DFT results

[GGA-PBEsol] cubic InPtAgGa (F-43m), at the lattice parameters of MgPtAgGa: nearest-neighbor distance averaged over all atoms = 2.742 Å, average distance from the In site to its 8 nearest neighbors = 2.742 Å
[GGA-PBE] orthorhombic Zr3Co2Ge3 (Cmcm): largest single-site spin moment (m_max) = 0.290 Bohr magnetons
[GGA-PBEsol] gamma′-Fe3NiN, under uniaxial strain of -0.75% in the [110] direction: density = 7.706 g/cm³, nearest-neighbor distance averaged over all atoms = 2.014 Å, shortest bond length from Ni to its first coordination sphere = 2.618 Å, longest Ni–X distance (X = first-shell neighbor) = 2.647 Å, mean ε_trans = 0.248 %
[GGA-PBEsol] NbWMoC3 (P3m1): atomic volume = 10.5 Å3/atom
[GW (G0W0@PBE)] PbFCl-type SrFBr: calculated direct band gap = 7.415 eV
[PET-OMAD-S (machine-learned potential)] KInS2 (I-42d): atomic volume = 28.4 Å3/atom [experimental value: KInS2 (C2/c): volume 27.91 Å³/atom (diffraction)]
[r2SCAN meta-GGA] PdCoSi2 (P4/mmm): calculated bandgap = 0.00 eV
[MACE-MPA-0 (machine-learned potential)] orthorhombic Cr2PAs (Pmn21), +3% strain along the [010] axis, no transverse cell relaxation: E(ε) − E(0) = 8.599 meV atom⁻¹, uniaxial normal stress (compression negative) = 6.464 GPa